Computed values

Task: estimate the DFT (PBEsol) result for orthorhombic TiRuNi3Al3 (Amm2) ([100] axis strained uniaxially by -1.6%).
Answer: mean atomic volume 12.4 Å^3/atom

Task: estimate the r²SCAN+rVV10 result for orthorhombic Ga2PN (Amm2).
Answer: mean atomic volume 16.8 Å^3/atom

Q: What does r2SCAN meta-GGA give for orthorhombic HfNb2P (Cmcm) (+3% equibiaxial strain in (001))?
A: The mean atomic volume is 18.0 Å^3/atom.

Task: estimate the DFT (PBEsol) result for monoclinic AuBiTe (C2/c) (remark: doubtful: it relaxed to a cell whose proportions differ from the given one's by over 8%).
Answer: mean atomic volume 27.1 Å^3/atom

Q: What does DFT (PBEsol) give for rhombohedral Mg3SnSeTe3 (R3m)?
A: The mean atomic volume is 25.9 Å^3/atom.

Q: What does HSE06 hybrid DFT give for NiAs-type BeTe (P63/mmc) (at 5 GPa)?
A: The mean atomic volume is 17.9 Å^3/atom.

Q: What does r2SCAN meta-GGA give for rhombohedral CuFe3Ni3 (R3m)?
A: The mean atomic volume is 11.3 Å^3/atom.

Task: estimate the DFT (PBEsol) result for LiLaS2 (R-3m).
Answer: mean atomic volume 22.2 Å^3/atom

Task: estimate the PET-OMAD-S+D3(BJ) (machine-learned potential) result for triclinic C4H8N10O8 (P-1) (+3% equibiaxial strain in (001)).
Answer: mean atomic volume 9.8 Å^3/atom
Measurements on unstrained C4H8N10O8 (P-1) find a volume of 9.79 Å³/atom (296 K, diffraction).

Task: estimate the DFT (PBEsol) result for orthorhombic Cu2TlAlSe4 (Fmm2).
Answer: mean atomic volume 23.2 Å^3/atom

Q: What does PET-OMAD-S (machine-learned potential) give for cubic Pt7Al (Fm-3m) (at 4 GPa)?
A: The mean atomic volume is 14.6 Å^3/atom.

Q: What does HISS give for tetragonal WFePt6 (P4/mmm)?
A: The mean atomic volume is 14.8 Å^3/atom.

Q: What does DFT (PBEsol) give for tetragonal Ba2OsP2 (I4/mmm)?
A: The mean atomic volume is 29.2 Å^3/atom.

Task: estimate the r²SCAN+rVV10 result for Pb2Sn6Se7S (Cm).
Answer: mean atomic volume 27.0 Å^3/atom

Task: estimate the DFT (PBEsol) result for orthorhombic Ga3AlNP3 (Pmm2).
Answer: mean atomic volume 17.4 Å^3/atom

Q: What does ωB97X give for hexagonal NaYbSe2 (P63/mmc)?
A: The mean atomic volume is 25.8 Å^3/atom.
In experiments on NaYbSe2 (R-3m), the volume is 24.67 Å³/atom (298 K, diffraction).